Calculated properties

When triclinic Fe(OH)$_{3}$·H$_{2}$O (P1, no. 1) is calculated with r2SCAN+U+rVV10, the average volume per atom is 7.1 Å³/atom. We ran r²SCAN on UReOs (Cmcm) (no spin) and found that its average volume per atom is 17.6 Å³/atom. We ran r²SCAN on tetragonal Co$_{2}$FeNPd (P4/mmm, no. 123) and found that its average volume per atom is 11.0 Å³/atom. When triclinic CoCuO$_{6}$TlW (P1, no. 1) is calculated with r2SCAN+U, the average volume per atom is 13.9 Å³/atom. We ran r²SCAN on orthorhombic Ga$_{2}$MnN$_{3}$ (Imm2, no. 44) and found that its average volume per atom is 11.6 Å³/atom. We ran r²SCAN on Li5Sn2 (R-3m) and found that its average volume per atom is 18.0 Å³/atom. When it is measured, the volume is 18.37 Å³/atom (diffraction). When monoclinic Ca$_{3}$Ga$_{2}$N$_{4}$ (C2/c, no. 15) is calculated with HSE, the average volume per atom is 13.7 Å³/atom. When tetragonal AuClCs$_{2}$ (P4/mmm, no. 123) is calculated with r2SCAN+rVV10, the average volume per atom is 35.5 Å³/atom. When trigonal MnSb$_{2}$YbZn (P3m1, no. 156) is calculated with r²SCAN, the average volume per atom is 25.3 Å³/atom. When tetragonal BeH$_{5}$Li$_{3}$ (I4/mcm, no. 140) is calculated with r²SCAN, the average volume per atom is 7.7 Å³/atom. We ran r²SCAN on cubic GeOsTa (F$\bar{4}$3m, no. 216) and found that its average volume per atom is 18.0 Å³/atom. When Pb2WO5 (C2/m) is calculated with r2SCAN+U, the average volume per atom is 17.6 Å³/atom. We ran GGA-PBE on tetragonal BaCuSb$_{2}$ (I4/mmm, no. 139) and found that its average volume per atom is 29.3 Å³/atom. When KPdOsCl7 (P42/mmc) is calculated with r²SCAN, the average volume per atom is 25.1 Å³/atom. We ran r2SCAN+rVV10 on monoclinic Mo$_{2}$NaO$_{4}$ (P2$_{1}$/m, no. 11) and found that its average volume per atom is 11.8 Å³/atom. When tetragonal F$_{5}$Pa (I422, no. 97) is calculated with r2SCAN+rVV10, the average volume per atom is 11.1 Å³/atom. We ran r2SCAN+rVV10 on rhombohedral CdPbS$_{2}$ (R$\bar{3}$m, no. 166) and found that its average volume per atom is 23.0 Å³/atom. We ran GGA-PBEsol on rhombohedral Ba$_{3}$Ho$_{4}$O$_{9}$ (R3, no. 146) and found that its average volume per atom is 16.4 Å³/atom. When it is measured, the volume is 16.86 Å³/atom (diffraction). When orthorhombic BaGe (Cmcm, no. 63) is calculated with r²SCAN, the average volume per atom is 33.1 Å³/atom. Measurements on it find a volume of 32.45 Å³/atom (diffraction). When cubic LiMnPd$_{2}$ (Fm$\bar{3}$m, no. 225) is calculated with r²SCAN, the average volume per atom is 14.1 Å³/atom. We ran r2SCAN+U+rVV10 on monoclinic Mn$_{2}$O$_{3}$ (Cc, no. 9) and found that its average volume per atom is 10.3 Å³/atom. When Mn2O3 (Ia-3) is measured, the volume is 10.44 Å³/atom (diffraction). We ran r²SCAN on cubic Ac$_{2}$BeO$_{6}$Si (Fm$\bar{3}$m, no. 225) and found that its average volume per atom is 10.9 Å³/atom. When CuPdF4 (C2/m) is calculated with r²SCAN, the average volume per atom is 12.8 Å³/atom. When cubic GdIr$_{4}$Mg (F$\bar{4}$3m, no. 216) is calculated with r²SCAN, the average volume per atom is 17.2 Å³/atom.